First-principles data

Formula, Case, Theory, Remark, Highest zone-center phonon frequency [cm⁻¹], expt.
hexagonal gadolinium sesquioxide, shear strain of +1.12% between the [11̄00] and [0001] directions, MACE-MPA-0 (machine-learned potential), without LO-TO splitting, 453, "unstrained Gd2O3 (Ia-3): highest zone-centre phonon = 569 cm⁻¹ (powder, Raman)"